cubic RbAlO2 (space group Fd-3m) (+2.4% (001) biaxial strain, out-of-plane dimension fixed) was studied in HSE06@PBE, where its calculated smallest direct gap equals 4.839 eV.
When unstrained Ba2YNbO6 (Fm-3m) is measured, the band gap is 3.8 eV (powder, diffuse reflectance). cubic Ba2YNbO6 (space group Fm-3m) (+1.5% strain along [111], no Poisson relaxation) was studied in HSE06@PBE, where its calculated smallest direct gap equals 4.762 eV.
Within HSE06@PBE, hexagonal NaMgP (space group P63mc) (+2.25% (0001) biaxial strain, out-of-plane dimension fixed) is found to have a calculated smallest direct gap of 1.660 eV.
orthorhombic Cu3TaSe2S2 (space group Cmm2) (ε_biax = +2% in the (001) plane) was studied in PW91, where its calculated smallest direct gap equals 2.078 eV.
trigonal HfZrSnSe6 (space group P3m1) (ε_biax = +1% in the (0001) plane) was studied in PBE+D3(BJ), where its calculated smallest direct gap equals 0.955 eV.
When BN (hexagonal (h-BN), P63/mmc) is measured, the smallest direct gap is 6.45 eV (film, doped, 300 K, photocurrent excitation spectroscopy). h-BN (space group P63/mmc) was studied in GW (G₀W₀@PBE), where its calculated smallest direct gap equals 4.928 eV.
As measured, Si (Fd-3m) has a smallest direct gap of 3.5 eV (approximate value). Within DFT-LDA, diamond cubic Si is found to have a calculated smallest direct gap of 2.535 eV.
trigonal Al4Se3S (space group P3m1) (ε_biax = +0.8% in the (0001) plane) was studied in GW (G₀W₀@PBE), where its calculated smallest direct gap equals 3.151 eV.
Within PBE0@PBE, Ge2AsF (space group Pmn21) is found to have a calculated smallest direct gap of 2.108 eV.
An atomically thin sheet of HfSeTe (+3% in-plane biaxial strain) was studied in DFT (PBE), where its calculated smallest direct gap equals 0.924 eV.
monoclinic InSbTe3 (space group Cm) (at a pressure of 0.5 GPa) was studied in PBE+D3, where its calculated smallest direct gap equals 0.776 eV.
Experiment gives GaN (2H, P63mc) a band gap of 3.39 eV (300 K). Within PBE0, hexagonal GaN (space group P63/mmc) is found to have a calculated smallest direct gap of 3.416 eV.
monoclinic HfSiN2O (space group Cc) was studied in HSE06@PBE, where its calculated smallest direct gap equals 5.024 eV.
SrAl2HfO6 (space group P4/mmm) (at 15 GPa) was studied in GW (G₀W₀@PBE), where its calculated smallest direct gap equals 4.538 eV.
Within DFT (PBE), rhombohedral In3AlO6 (space group R3) (ε_biax = +0.8% in the (0001) plane) is found to have a calculated smallest direct gap of 1.595 eV.
Within GLLB-SC, monoclinic Cs2HfS3 (space group P21/m) (uniaxially strained by -2.25% along [001]) is found to have a calculated smallest direct gap of 3.061 eV.